First-principles data

Task: estimate the rev-vdW-DF2 result for InAsSe₃ [Cmc2₁].
Answer: magnetization M 0.00 μB/atom

Q: What does DFT-r2SCAN give for Ti3Re2Ga [P4/mmm]?
A: The crystal density is 10.66 g/cm^3, the decomposition energy (negative if stable) is -6 meV/atom, the cohesive energy per atom is 5.88 eV/atom and the electronic DOS g(E_F) is 0.63 per eV per atom.

Q: What does DFT-r2SCAN give for Na2Ti3O7 [P21/m]?
A: The G-modulus is 46 GPa and the Young's modulus E is 121 GPa.

Q: What does r²SCAN+U give for TaCeSr₂O₆ [C2/m]?
A: The calculated E_g is 1.05 eV.

Q: What does the RPA on the volume (on r²SCAN's orbitals) give for Th2TcAl3 [P63/mmc]?
A: The V_RPA is 20.95 A^3/atom.

Task: estimate the DFT-r2SCAN result for AlCo₅ [P6̄2m].
Answer: magnetization M 1.41 μB/atom

Task: estimate the DFT-HSE06 result for R-Nb₂O₅.
Answer: calculated minimum direct band gap 4.54 eV, crystal density 4.53 g/cm^3 and decomposition energy (negative if stable) -74 meV/atom
Experimentally, Nb2O5 (orthorhombic T-phase, Pbam) has a band gap of 3.42 eV (powder, UV-vis spectroscopy). Experimentally, Nb2O5 (phase not stated) has a density of 4.47 g/cm³ (given as specific gravity).

Task: estimate the AFQMC on cohesion (with the RPA's size correction) result for ZnKAs [P6₃/mmc].
Answer: E_coh (AFQMC) 2.28 eV/atom and ratio of the correlation contribution to the total cohesive energy 51.3 %

Q: What does r²SCAN, harmonic give for WNa₃KO₅ [C2/m]?
A: The frequency of the lowest-lying optic mode at the Brillouin-zone centre (r²SCAN, imaginary taken as negative) is 50 cm^-1, the maximum Γ-point phonon frequency ω_max (r²SCAN, no non-analytic term correction) is 845 cm^-1, the lowest phonon frequency at cell-doubling wave vectors from r2SCAN (negative values denote imaginary modes) is 26 cm^-1, the phonon ω_min (r2SCAN, negative if imaginary, else 0) is 0 cm^-1, the ω_max (r2SCAN) is 858 cm^-1 and the r²SCAN mean phonon frequency is 313 cm^-1.

Q: What does DFT-HSE06 give for Li₂SbF₅ [Cm]?
A: The calculated minimum direct band gap is 6.80 eV and the calculated energy gap including spin-orbit interaction is 6.50 eV.

Task: estimate the r²SCAN+U result for Mn₅MgO₈ [I4̄m2].
Answer: formation enthalpy -2.20 eV/atom

Task: estimate the DFT-r2SCAN result for a VNdGe₃(213̄0) slab [P6₃/mmc].
Answer: surface energy 1.21 J/m^2

Task: estimate the DFT-r2SCAN result for a Be₃Mo(101̄1) slab [R3̄m].
Answer: work function Φ 4.81 eV

Task: estimate the DFT-r2SCAN result for AgPF6 [Fm-3m].
Answer: G-modulus 5 GPa and Young's modulus E 14 GPa

Task: estimate the a photovoltaic cell's simulation (drift-diffusion, with HSE06's gap and AMSET on r²SCAN's bands) result for ullmannite-type IrSbSe [P2₁3].
Answer: η_cell under solar irradiation 12.3 %, FF (solar illumination) 82 %, short-circuit current density J_sc normalized to solar irradiance 144 mA/W and open-circuit voltage (V_OC) in sunlight 1.04 V

Task: estimate the DFT-r2SCAN result for a Lu₂Ba₃O₆(001) slab [I4/mmm].
Answer: surface energy 0.70 J/m^2

Task: estimate the AFQMC on cohesion (with the RPA's size correction) result for CaF₂ [Fm3̄m].
Answer: E_coh (AFQMC) 5.451 eV/atom and ratio of the correlation contribution to the total cohesive energy 23 %
Experiment gives it a cohesive energy of 370.6 kcal/mol, or 5.357 eV per atom.

Q: What does DFT-r2SCAN give for a BeZnGe₂N₄(100) slab [I4̄2m]?
A: The surface energy is 2.43 J/m^2.

Task: estimate the r²SCAN+U result for CrPb₂F₇ [P2₁/c] (remark: the magnetic order is undecided).
Answer: magnetization M 0.30 μB/atom

Task: estimate the DFT-HSE06 result for TlAlC₂O₆ [R3̄].
Answer: calculated E_g 5.36 eV

Task: estimate the DFT-r2SCAN result for Nb₅TiC₄ [C2/m].
Answer: magnetization M 0.00 μB/atom

Task: estimate the DFT-HSE06 result for Pt₃Cs₂Se₄ [Fmmm].
Answer: formation enthalpy -0.89 eV/atom

Task: estimate the r²SCAN+rVV10 result for Sn₃SbTe₂ [Pnma].
Answer: formation enthalpy -0.17 eV/atom

Q: What does DFT-r2SCAN give for antipovite (Cu₅O₁₀P₂)?
A: The crystal density is 4.76 g/cm^3 and the cohesive energy per atom is 4.66 eV/atom.